Calculated properties

Q: What does PBEsol give for defect chalcopyrite HgGa2S4 in I-4 (+1% biaxial strain in the (001) plane)?
A: The volume per atom is 22.4 A^3/atom.
In experiments on unstrained HgGa2S4 (I-4), the volume is 22.21 Å³/atom (diffraction).

Q: What does Stillinger-Weber (force field) give for wurtzite CdS in #186?
A: The volume per atom is 24.8 A^3/atom.
When it is measured, the volume is 25.12 Å³/atom (diffraction).

Q: What does LDA give for SnGeTe4 in Cmc21?
A: The volume per atom is 29.5 A^3/atom.

Task: estimate the PBEsol result for GeSi3 in #160 (-1.5% biaxial strain in the (0001) plane).
Answer: volume per atom 20.2 A^3/atom

Task: estimate the r2SCAN result for Pb2SbBr in #156.
Answer: volume per atom 38.5 A^3/atom

Task: estimate the PBE+D3(BJ) result for W4S5Se3 in #6 (Pm order with 55% unlike pairs).
Answer: volume per atom 18.4 A^3/atom

Task: estimate the SevenNet-l3i5 (machine-learned potential) result for GeO2 in #194.
Answer: volume per atom 21.3 A^3/atom
In experiments on GeO2 (P42/mnm), the volume is 9.20 Å³/atom (diffraction).

Q: What does LDA give for B3N2Sb in #12?
A: The volume per atom is 11.1 A^3/atom.

Q: What does r2SCAN give for InGaB2N4 in P3m1?
A: The volume per atom is 9.5 A^3/atom.

Task: estimate the PET-OMat-S (machine-learned potential) result for Ni3Cu2Al5 in #123.
Answer: volume per atom 12.5 A^3/atom

Task: estimate the r2SCAN result for CuAl2-type Ta2Ni.
Answer: volume per atom 15.5 A^3/atom
Experimentally, it has a volume of 15.55 Å³/atom (diffraction).

Task: estimate the MACE-MPA-0 (machine-learned potential) result for TaSiC2 in P63mc (+1.5% uniaxial strain along [1-100]).
Answer: volume per atom 12.5 A^3/atom

Q: What does PBEsol give for Al3P2As in P-3m1?
A: The volume per atom is 16.7 A^3/atom.

Task: estimate the r2SCAN result for Ba2LaCu2NbO8 in #123.
Answer: volume per atom 13.6 A^3/atom

Q: What does PBEsol give for HfZrW2Re2 in Imm2?
A: The volume per atom is 17.5 A^3/atom.

Task: estimate the PBE result for HfSn3C4 in #215.
Answer: volume per atom 16.4 A^3/atom

Q: What does LDA give for RbCdSb in #129 (+1.2% biaxial strain in the (001) plane)?
A: The volume per atom is 32.1 A^3/atom.

Task: estimate the GFN1-xTB (tight binding) result for In3AlN4 in #12 (+2% uniaxial strain along [010]).
Answer: volume per atom 13.5 A^3/atom

Q: What does PET-OMat-S (machine-learned potential) give for InN?
A: The volume per atom is 16.1 A^3/atom.
In experiments on it, the volume is 15.39 Å³/atom (diffraction).

Q: What does PBEsol give for CaHgGeSb2 in #187 (-0.8% biaxial strain in the (0001) plane)?
A: The volume per atom is 29.7 A^3/atom.

Q: What does PBEsol give for YSc4InN6 in #8 (-4.5% uniaxial strain along [010])?
A: The volume per atom is 11.7 A^3/atom.

Task: estimate the MACE-MPA-0 (machine-learned potential) result for InGaScAlO6 in Cm.
Answer: volume per atom 12.2 A^3/atom

Q: What does PET-OMAD-S (machine-learned potential) give for TiIrCo2Si4 in #6 (at 8 GPa)?
A: The volume per atom is 11.8 A^3/atom.

Task: estimate the MACE-MPA-0 (machine-learned potential) result for CaCdAsI in Pmm2 (+1% uniaxial strain along [001]).
Answer: volume per atom 38.6 A^3/atom

Q: What does PBEsol give for Co2GaAl in #123 (+1.6% biaxial strain in the (100) plane)?
A: The volume per atom is 11.7 A^3/atom.

Task: estimate the PBEsol result for Fe3CoB4 in Imm2.
Answer: volume per atom 7.8 A^3/atom

Task: estimate the r2SCAN result for SnSi4C5 in #156.
Answer: volume per atom 11.4 A^3/atom

Task: estimate the PBE+D3(BJ) result for WVSe4 in #187 (-0.75% uniaxial strain along [1-100]).
Answer: volume per atom 19.5 A^3/atom

Q: What does PW91 give for Cd8S7Se in #156?
A: The volume per atom is 26.0 A^3/atom.

Q: What does AM05 give for Ba3SrTa2O9 in #164 (+2% biaxial strain in the (11-20) plane)?
A: The volume per atom is 16.0 A^3/atom.
When unstrained Ba3SrTa2O9 (P63/mmc) is measured, the volume is 16.34 Å³/atom (diffraction).

Q: What does PBE give for Pd3Cu3Sn2 in R-3m (at 8 GPa)?
A: The volume per atom is 14.7 A^3/atom.

Task: estimate the PBE result for BaYCu2O5 in #123.
Answer: volume per atom 12.7 A^3/atom